First-principles data

- BeF2 (beryllium fluoride) in No. 180: r²SCAN calculated minimum direct energy gap 9.013 eV
- MoSeTe in P-3m1, sheet, 4 layers: HSE06@PBE calculated minimum direct energy gap 1.742 eV
- ZrTiO4 (zirconium titanate) in No. 51, (100) facet, 3.9-Å-thick slab: HSE06 calculated minimum direct energy gap 4.873 eV [experiment: bulk ZrTiO4 (alloy, Pbcn): band gap 3.65 eV (diffuse reflectance at room temperature)]
- AlPO4 (aluminium phosphate) in No. 4: PBE0@PBE calculated minimum direct energy gap 8.067 eV
- bismuthinite (bismuth(III) sulfide): HSE06@PBE calculated minimum direct energy gap 1.849 eV [experiment: Bi2S3 (Pnma): smallest direct gap 1.7 eV (electrodeposited film)]
- (010)-oriented BaCa2F6 surface in No. 71, 11.7-Å-thick slab: PBE calculated minimum direct energy gap 5.228 eV
- (100)-oriented CuIn2PS2 surface in No. 119, 4.0-Å-thick slab: PBEsol calculated minimum direct energy gap 0.844 eV
- (10-10)-oriented wurtzite aluminum phosphide surface in No. 186, 16.8-Å-thick slab: PBE calculated minimum direct energy gap 1.940 eV [experiment: bulk AlP (zincblende, F-43m): smallest direct gap 3.62 eV (300 K, excitonic gap, photoluminescence)]
- In2O3 in P3121: AM05 calculated minimum direct energy gap 0.343 eV [experiment: In2O3 (bixbyite, Ia-3): band gap 2.9 eV]
- TaNbO5 in No. 8: vdW-DF-C09 calculated minimum direct energy gap 2.755 eV
- (110)-oriented Pb2MgSeTe2 surface in No. 107, 9.4-Å-thick slab: PBE calculated minimum direct energy gap 0.984 eV
- argutite (germania), (101) facet, 9.7-Å-thick slab: PBEsol calculated minimum direct energy gap 1.691 eV [experiment: bulk GeO2 (rutile, P42/mnm): band gap 4.6 eV]
- (11-20)-oriented Ga2PSb surface in No. 156, 6.1-Å-thick slab: r²SCAN calculated minimum direct energy gap 1.070 eV
- (11-20)-oriented ScInN2 surface in No. 156, 7.1-Å-thick slab: B3LYP+D3(BJ)-ATM calculated minimum direct energy gap 2.784 eV
- CdH2O2 in No. 164, two-dimensional (2D) nanosheet, 3 layers thick: r²SCAN+rVV10 calculated minimum direct energy gap 2.450 eV
- (110)-oriented SnHfO4 surface in No. 109, 7.3-Å-thick slab: r²SCAN calculated minimum direct energy gap 2.917 eV
- (010)-oriented SnSi2 surface in No. 44, film thickness: 12.3 Å, termination: H: HSE06@PBE calculated minimum direct energy gap 1.157 eV
- ferroelectric orthorhombic hafnia: r²SCAN calculated minimum direct energy gap 5.059 eV [experiment: HfO2 (phase not stated): smallest direct gap 5.9 eV]
- (11-20)-oriented Y2ScAlO6 surface in No. 187, 5.3-Å-thick slab: WC calculated minimum direct energy gap 3.204 eV
- α-mercurous molybdate: r²SCAN+rVV10 calculated minimum direct energy gap 1.945 eV
- rock salt rubidium fluoride: HSE06@PBE calculated minimum direct energy gap 7.604 eV [experiment: band gap 10.4 eV]
- MgAs2O6 in P42/mnm: HSE06@PBE calculated minimum direct energy gap 2.436 eV
- (010)-oriented GaAlN2 surface in No. 26, 5.5-Å-thick slab: r²SCAN calculated minimum direct energy gap 2.757 eV
- Bi2InSbTe6 in No. 6, two-dimensional (2D) nanosheet, 2 layers thick: LDA (remark: doubtful: the gap is so narrow that the bands may be crossed or inverted) calculated minimum direct energy gap 0.485 eV
- ZnP2O6 in C2/c, (001) surface, 4.7 Å film: RPBE calculated minimum direct energy gap 2.961 eV
- (100)-oriented GaAl2SbAs2 surface in No. 119, 6.3-Å-thick slab: r²SCAN calculated minimum direct energy gap 0.639 eV
- β-lead(II) oxide in No. 57, two-dimensional (2D) nanosheet, 1-layer: LDA calculated minimum direct energy gap 2.761 eV [experiment: bulk PbO (P4/nmm): smallest direct gap 2.84 eV (300 K, optical absorption)]
- (110)-oriented alpha-tin monosulfide surface in No. 62, 9.5-Å-thick slab: MS2 calculated minimum direct energy gap 0.826 eV [experiment: bulk SnS (alpha-SnS, orthorhombic Pnma): smallest direct gap 1.3 eV (single crystal, 300 K, spectroscopic ellipsometry)]
- PbTiCl6 in R3: HSE03 calculated minimum direct energy gap 2.884 eV
- Ag2ZnSnO4 in No. 12: PBE0@PBE calculated minimum direct energy gap 2.610 eV
- SnGeSe2 in P21/m: GLLB-SC calculated minimum direct energy gap 1.345 eV
- ScNbN2Br2 in No. 25, two-dimensional (2D) nanosheet, 1-layer: LDA calculated minimum direct energy gap 0.797 eV